Crystal & Space group & Case & Functional & Remark & Result & experiment \\
\hline
(100)-oriented GaFrSSe surface & P$\bar{1}$ & 11.1-Å-thick slab & DFT-PBEsol & - & ionization potential 5.21 eV & - \\
Cr$_2$CuSe$_4$ & Fd$\bar{3}$m & - & PET-OMat-S (machine-learned potential) & - & volume 20.1 Å³ per atom & volume = 19.72 Å³/atom (293 K, diffraction) \\
(110)-oriented CoMoNb$_2$ surface & Fm$\bar{3}$m & 6.6-Å-thick slab & SevenNet-l3i5 (machine-learned potential) & - & surface energy 1.75 J/m² & - \\
PbFCl-type CeOCl & P4/nmm & - & MS0 & - & largest spin moment on one atom 0.917 μB & - \\
Ca4Cu3Al & Pmm2 & Li substituting for Cu (site 1 of 3), 1 in 12 & r2SCAN+SOC & doubtful: it includes the strain energy of another functional's geometry & substitution energy 0.37 eV & - \\
BiAgNi$_6$ & P4/mmm & - & DFT-r2SCAN & - & density 10.78 g/cm³; mean distance to the nearest neighbour 2.583 Å; lattice constant a 5.245 Å; lattice constant c 3.747 Å; mean distance from Ni to its 12 nearest neighbours 2.632 Å & - \\
In$_2$Cs$_2$As$_2$O & C2/m & - & DFT-PBEsol & - & transverse speed of sound in a polycrystal 1.771 km/s; elastic Debye temperature 190.2 K & - \\
Ba2MgGa3Al4 & P-4m2 & neutral Al vacancy (site 2 of 3), 30-atom cell & DFT-HSE06 & - & density of states within about 0.4 eV of the Fermi level 0.248 states/eV per atom & - \\
Mo6CoPt & P4/mmm & neutral Co vacancy, 32-atom cell & DFT-r2SCAN & - & mean outward shift of the defect site's first shell of neighbours 0.006 Å; largest shift of a host atom 0.030 Å & - \\
(001)-oriented MoWTa$_3$ surface & C2/m & 11.1-Å-thick slab & DFT-r2SCAN & - & density of states within about 0.2 eV of the Fermi level 0.842 states/eV per atom & - \\
1T-VSe$_2$ & - & $\mathrm{Sc_{V}}$, substituted fraction x = 1/9 & rVV10 & - & substitution energy -1.70 eV & - \\
BaHfS3 & R-3c & Sr substituting for Ba, 1 in 6 & optB86b-vdW & - & calculated widest gap near the Fermi level 1.199 eV; calculated gap between filled and empty levels 1.199 eV & - \\
Al$_4$Ni$_3$Co & Pmmm & $\mathrm{Sn_{Al}}$ (next to 4 Co and 4 Ni), substituted fraction x = 1/16 & DFT-PBEsol & - & lattice constant a 2.853 Å; lattice constant b 4.074 Å; lattice constant c 8.154 Å; mean distance from the doped site to its 8 nearest neighbours 2.538 Å; change in volume per atom 2.021 % & - \\
LuSF & R$\bar{3}$m & - & MS-PBEl & - & calculated band gap 2.73 eV & - \\
(100)-oriented Zn$_3$Zr$_2$ surface & Fdd2 & 9.3-Å-thick slab & DFT-PBEsol & - & work function 3.85 eV & - \\
In$_4$PdCa & Cmcm & - & DFT-PBEsol & - & density of states within about 0.4 eV of the Fermi level 0.362 states/eV per atom & - \\
InSrBa$_2$ & P1 & $\mathrm{La_{Ba}}$ (11-fold site), substituted fraction x = 1/16 & DFT-PBEsol & - & lattice constant a 7.309 Å; lattice constant b 10.52 Å; lattice constant c 10.56 Å; mean distance from the doped site to its 11 nearest neighbours 3.869 Å; change in volume per atom -1.661 % & - \\
TiZr$_2$CN$_2$ & P3m1 & $\mathrm{Mo_{Zr}}$ (next to 3 C and 3 N), 25% Mo-doped & rSCAN & - & density of states within about 0.4 eV of the Fermi level 0.360 states/eV per atom & - \\
AlZnPtRu & F$\bar{4}$3m & - & r2SCAN+SOC & - & density of states within about 0.2 eV of the Fermi level 0.277 states/eV per atom; mean Fermi velocity 8.090 10⁵ m/s & - \\
wurtzite-derived ZnSiN$_2$ & - & - & TASK & - & calculated widest gap near the Fermi level 4.648 eV; calculated gap between filled and empty levels 4.648 eV & - \\
ZnBi2F12 & - & O substituting for F (site 2 of 6) in a sheet, 2.78% O & DFT-HSE06 & - & calculated gap between filled and empty levels 3.883 eV; net spin moment of the cell 1 μB; largest spin moment on one atom 0.919 μB & - \\
Ni$_3$Co & P$\bar{6}$m2 & - & DFT-HSE06 & doubtful: it includes the strain energy of another functional's geometry & formation energy -0.01 eV per atom & - \\
NbTi2Si2C5 & P3m1 & Ge substituting for C (next to 3 Si and 1 Ti), 1 in 15 & DFT-HSE06 & - & substitution energy 1.57 eV & - \\
Ca2RhF8 & C2/m & - & r2SCAN+D3(BJ) & - & net magnetic moment 0.09 μB per atom & - \\